Calculated properties

According to LMBJ, Ca2OsBiO6 (space group R-3, No. 148) (-3% biaxial strain in the (0001) plane) has a net magnetic moment μ of 0.30 Bohr magnetons per atom.

According to DFT-LDA, HfTiVTe6 (space group P3m1) (+1.6% biaxial strain in the (0001) plane, other dimensions held) has a net magnetic moment μ of 0.14 Bohr magnetons per atom.

At the r²SCAN level, LuMnRh2 (space group Pmmm, No. 47) (on the lattice of TiMnRh2) shows a net magnetic moment μ of 0.00 Bohr magnetons per atom.

According to GGA-PBEsol, Ru6CoAu (space group Pm-3, No. 200) (remark: doubtful) has a net magnetic moment μ of 0.16 Bohr magnetons per atom.

According to HSE, Sb4MnSe8 (space group R-3m, No. 166) (+0.8% biaxial strain in the (0001) plane) (remark: doubtful: the run may have ended in a false, metastable or unconverged electronic or spin state) has a net magnetic moment μ of 0.32 Bohr magnetons per atom.

According to GGA-PBEsol, PbTi2ZrO6 (space group Fm-3m, No. 225) (at 8 GPa) (remark: doubtful) has a net magnetic moment μ of 0.13 Bohr magnetons per atom.

In the lab, BiFeO3 (perovskite) shows a saturation moment per atom of 0.01 μB (in a saturating field, 5 K, weak ferromagnetism of canted antiferromagnet, epitaxial film, SQUID magnetometry). According to DSH, super-tetragonal BiFeO3 has a net magnetic moment μ of 0.00 Bohr magnetons per atom.

Experiment gives unstrained Fe2CoSi (F-43m) a saturation moment per atom of 1.22 μB (polycrystal, 5 K, SQUID magnetometry at 5 T). According to HSE, inverse Heusler Fe2CoSi (space group F-43m, No. 216) (+3% biaxial strain in the (001) plane) (remark: doubtful: the run may have ended in a false, metastable or unconverged electronic or spin state) has a net magnetic moment μ of 1.64 Bohr magnetons per atom.

At the revTPSS level, Fe2Mn3Pt (space group P-3m1) (-3.6% biaxial strain in the (0001) plane, other dimensions held) shows a net magnetic moment μ of 1.81 Bohr magnetons per atom.

According to GGA-PBEsol, KVF2Cl2 (space group P4/mmm, No. 123) has a net magnetic moment μ of 0.33 Bohr magnetons per atom.

According to GGA-PBEsol, Mn4CrSi3 (space group I4/mcm, No. 140) has a net magnetic moment μ of 0.50 Bohr magnetons per atom.

At the vdW-DF2 level, Co2Rh3Pt2 (space group C2/m, No. 12) shows a net magnetic moment μ of 0.75 Bohr magnetons per atom.

According to DFT-LDA, MnCo7 (space group Fm-3m, No. 225) (+1% biaxial strain in the (110) plane) has a net magnetic moment μ of 1.35 Bohr magnetons per atom.

According to HSE, Ca3CoO (space group Pm-3m, No. 221) (spins 120° spiral) has a net magnetic moment μ of 0.00 Bohr magnetons per atom.

At the optB88-vdW level, LaIrCoO6 (space group P312, No. 149) (at 2 GPa) shows a net magnetic moment μ of 0.28 Bohr magnetons per atom.

In the lab, Fe0.5Ni0.5 (alloy, Fm-3m) shows a saturation moment per atom of 1.65 μB (magnetisation). According to revTPSS, NiFe (space group P4/nmm) has a net magnetic moment μ of 1.54 Bohr magnetons per atom.